We ran PBEsol on Mg3ZnF8 (space group Immm) and found that its incompressibility is 104 GPa.
When AlB2-type YB2 (space group P6/mmm) is calculated with WC, the average volume per atom is 12 Å3/atom. As measured, it has a volume of 12.12 Å³/atom (diffraction).
When SrGe2 (space group P6/mmm) is calculated with r²SCAN, the bulk resistivity × MFP, basal plane is 11.97 10⁻¹⁶ Ω m² and the c-axis resistivity–mean free path product is 30.07 10⁻¹⁶ Ω m².
We ran PBEsol on strontium disilicide (space group P6/mmm) and found that its incompressibility is 56 GPa. In the lab, SrSi2 (SrSi2 type, P4332) shows a bulk modulus of 50.3 GPa.
When RuPdSi₂ (space group P4/mmm) is calculated with PBEsol (remark: without LO-TO splitting), the maximum zone-center phonon frequency (no LO-TO splitting) is 406 cm-1.
We ran PBEsol on wurtzite zinc(II) oxide (ε = +2.25% along [0001], all other strain components zero) and found that its calculated energy band gap is 0.7 eV. In experiments on unstrained ZnO (P63mc), the band gap is 3.44 eV.
When B2 AlRu is calculated with r²SCAN, the electronic density of states near the Fermi level (within about 0.2 eV) is 0.758 states/eV per atom, the avg. Fermi velocity vF is 5.803 10⁵ m/s, the orientationally averaged unscreened plasma frequency is 7.947 eV and the direction-averaged ρλ is 5.659 10⁻¹⁶ Ω m².
When boron nitride (space group P6̄m2) (starting prototype: WC) is calculated with rev-vdW-DF2, the volumetric mass density is 3.479 g/cm^3, the mean nearest-neighbour (NN) spacing is 1.813 angstrom, the length of lattice vector a is 2.474 angstrom, the unit-cell parameter c is 2.234 angstrom and the shortest interatomic distance involving B is 1.813 angstrom. In the lab, BN (phase not stated) shows a density of 2.27 g/cm³ (ceramic).
We ran PBEsol on RhCuAl (space group F4̄3m) and found that its bulk resistivity at room temperature is 21 uOhm cm.
We ran PBE on L12 Ni₃Ge (under 12 GPa) (remark: doubtful) and found that its electronic density of states near the Fermi level (within about 0.2 eV) is 0.471 states/eV per atom.
When K2AuP (space group Cmcm) is calculated with rSCAN, the average volume per atom is 28 Å3/atom. When K2AuP (Cmcm) is measured, the volume is 27.90 Å³/atom (diffraction).
We ran r²SCAN on L12 Pt3Sn (space group Pm-3m) (+2% biaxial strain in the (001) plane, other dimensions held) and found that its bulk resistivity × MFP, basal plane is 41.26 10⁻¹⁶ Ω m², its c-axis resistivity–mean free path product is 28.53 10⁻¹⁶ Ω m², its ΔE vs. the undeformed cell is 18.23 meV per atom and its average in-plane stress (tensile positive) is 8.430 GPa.
When BeZn₃Te₄ (space group P4̄3m) is calculated with PET-OMAD-S (machine-learned potential), the average volume per atom is 26 Å3/atom.
When TaTiC₂ (space group P4/mmm) is calculated with rSCAN (remark: doubtful), the electronic density of states near the Fermi level (within about 0.4 eV) is 0.282 states/eV per atom.
We ran PBEsol on AuGa2 (space group Fm-3m) (at 5 GPa) and found that its average volume per atom is 18 Å3/atom. In the lab, AuGa2 (Fm-3m) at ambient pressure shows a volume of 18.57 Å³/atom (diffraction).
We ran PBEsol on GaBP₂ (space group R3m) ([0001]–[11̄00] shear strain: +5.4%) and found that its incompressibility is 110 GPa.